We ran r2SCAN0 on chalcopyrite GaCuS$_2$ (remark: of the electrons alone, at long wavelengths) and found that its refractive index (RI) is 2.44 and its optical birefringence is 0.00346. When it is measured, the refractive index is 2.67 (chalcopyrite) and the size of the birefringence is 0.0057 (ne < no).
We ran vdW-DF-cx on Gd5Si3 (space group P63/mcm) and found that its spin moment of gadolinium is 7.12 μB.
We ran r2SCAN+rVV10 on Bi$_4$O$_9$B$_2$ (space group No. 14) and found that its volume per atom is 13.4 Å^3/atom. As measured, it has a volume of 13.55 Å³/atom (diffraction).
We ran DFT-r2SCAN on CaAl$_2$Si$_2$O$_7$(OH)$_2$·H$_2$O (space group No. 63) and found that its atomization energy per atom is 5.53 eV atom⁻¹.
We ran r2SCAN0 on Ba$_2$RbP$_5$O$_{15}$ (space group No. 7) and found that its computed E$_g$ (direct) is 8.35 eV.
When CaC2-type LuC$_2$ is calculated with RPBE, the a-axis lattice constant is 3.613 Å and the c-axis length is 6.080 Å. When LuC2 (I4/mmm) is measured, a = 3.563, c = 5.964 Å (diffraction).
We ran r2SCAN0 on orthorhombic As$_2$O$_5$ and found that its computed E$_g$ (direct) is 5.25 eV.
When fluorite CaF$_2$ is calculated with r2SCAN+rVV10, the volume per atom is 13.2 Å^3/atom. Experimentally, it has a volume of 13.59 Å³/atom (diffraction).